Calculated properties

LaRh₂Si₂Sr [P4/nmm] by r2SCAN+rVV10 → mean atomic volume 22.9 Å^3/atom
NV⁻ center in diamond with Si at the back site under (+0.5, +0.5, 0)% strain (0.555% ¹³C, 10% ²⁹Si) by r2SCAN hyperfine tensors → number of nuclear memories per center 0.313
HfO2: polar orthorhombic HfO2 with 3 O removed, in charge state +2, structure 701f74 by our DFT code (PBEsol) → net change in energy since the start 0.54 eV
Li₅NpO₆ [C2/m] by r2SCAN+rVV10 → mean atomic volume 9.3 Å^3/atom
SnSe with Na impurities at 10^18.9 cm⁻³, grown at 550 °C under conditions corresponding to 1 on a scale from anion-poor (0) to anion-rich (1) by our DFT code (r2SCAN) (remark: in holes, at the solubility limit) → log₁₀(doping limit/cm⁻³) 20.47
CaPd₅ [P4/mmm], pH: 7 by a Pourbaix diagram (r2SCAN, with tabulated energies of ions and oxides) → Pourbaix decomposition energy at pH 7 and 0 V 0.54 eV/atom, fraction of atoms, not counting oxygen and hydrogen, that pass into solution or the gas phase at pH 7 and a potential of 0 V 17 %, volume ratio of oxygen-containing solid products to the parent phase at pH 7 and 0 V 0.0
BeCaSi [P4/nmm] by r2SCAN+rVV10 → enthalpy of formation -0.36 eV/atom
CsCl-type BeRh(310) surface by GGA-PBE → E_vac − EF 4.49 eV
ThCr2Si2-type As₂BaRh₂(001) surface by PET-MAD → MLIP transition-state energy for N₂ dissociation on MLIP-relaxed structures 3.75 eV, ΔE_ads of undissociated N₂ (relaxed and computed with an ML potential) -0.37 eV, dissociative adsorption energy of N₂ with fragments on neighboring sites, relaxed and evaluated with a machine-learned potential 2.05 eV
BaSn2H [P3m1] by r2SCAN+rVV10 → total magnetic moment per atom 0.00 μ_B/atom
surface with NC–Si(O)–O–Si–H dimers at a strain of +1% by GGA-PBE → E_strain + E_steric 0.90 eV per dimer, ionization energy (IE) 7.02 eV
LaLiSb(111) surface [F-43m] by r²SCAN → surface energy γ 0.51 J/m2
NbN on 1.4 nm HfO2 and 0.8 nm SiO2, cap plane with 1 Al, oxygen plane with 3 N, contact plane with 4 Re, second plane with 4 C by VASP (PBE) → threshold voltage (Vt) 0.485 V, common logarithm of the gate leakage current per unit area -3.56 A/cm², Qch/q 3.02 10¹²/cm², effective work function φ_eff 4.69 eV
I₂Li₄O [I4/mmm] by DD-r2SCANH with spin-orbit coupling → calculated Eg 6.32 eV
DyRu3B2 [P6/mmm] by r²SCAN → enthalpy of formation -0.52 eV/atom
LaRhTi₂ [Cmcm] by r²SCAN → density 6.51 g/cm3, energy above the convex hull of competing phases 60 meV/atom, atomisation energy per atom 5.12 eV/atom, DOS at EF 0.74 per eV per atom
hexagonal Ge₃Nb₅ by r²SCAN → calculated Eg 0.00 eV; vs expt.: Ge3Nb5 (I4/mcm): band gap = 0 eV (a metal, no gap)
B₂Nb₂Os [P4/mnc] by r²SCAN → calculated Eg 0.00 eV
ZnTe with As impurities at 10^19.25 cm⁻³, grown at 1000 °C under conditions corresponding to 0.35 on a scale from anion-poor (0) to anion-rich (1) by VASP (PBEsol with hybrid band edges) → log10 hole carrier concentration (cm-3) 19.24, log10 of the compensating charge density in e/cm³ 17.56, chemical potential excess over saturation -0.104 eV
Cu₄GdY [Imm2] by r²SCAN → mean atomic volume 17.8 Å^3/atom
PPtSm(10-11) surface [P-6m2] by r²SCAN → surface energy γ 1.17 J/m2
Sr2PtI2 [P-3m1] by rev-vdW-DF2 → enthalpy of formation -1.26 eV/atom
solid solution of 30 mol% AlAs in GaAs, Zn-doped at a level of 10^19.4 cm⁻³, grown under hydrogen (10^−1 bar, 850 °C, anion share 0.6) and thermally annealed at 400 °C by our DFT code (r2SCAN) → log10 hole carrier concentration (cm-3) 19.40, log10 of the compensating charge density in e/cm³ 13.87, log10 dopant solubility [cm^-3] 20.51, chemical potential excess over saturation -0.551 eV
Nb₂O₁₂Se₂W [C2] by HSE06+D3 → calculated Eg 4.69 eV